At the r2SCAN meta-GGA level, GaAl2C in P-3m1 shows a ΔE_f of 0.0 eV/atom. At the r2SCAN meta-GGA level, Rh2B in Pnnm shows a ΔE_f of -0.3 eV/atom. At the r2SCAN+U level, NaMoO2 in P63/mmc shows a ΔE_f of -2.0 eV/atom. According to r2SCAN+rVV10, Cu2O in Pn-3m has a ΔE_f of -0.5 eV/atom. In experiments on it, the formation enthalpy is -168.6 kJ/mol (cubic). At the r2SCAN meta-GGA level, AgInGa in Fmmm shows a ΔE_f of 0.1 eV/atom. According to HSE06 hybrid DFT, CuSbTeS in P3m1 has a ΔE_f of -0.2 eV/atom. According to r2SCAN meta-GGA, AuHgIn in R-3m has a ΔE_f of -0.2 eV/atom. At the r2SCAN meta-GGA level, Y2O2(O2) in C2/m shows a ΔE_f of -3.2 eV/atom. At the r2SCAN meta-GGA level, Nb5Si3 in I4/mcm shows a ΔE_f of -0.7 eV/atom. In the lab, it shows a formation enthalpy of -516 kJ/mol (give or take 0.025, at 298 K). At the r2SCAN+U level, Pr2NpO4Se in R-3m shows a ΔE_f of -3.4 eV/atom. At the r2SCAN meta-GGA level, Zr2TiN in Immm shows a ΔE_f of -1.0 eV/atom. At the r2SCAN meta-GGA level, CdZnO2 in Pmc21 shows a ΔE_f of -1.4 eV/atom.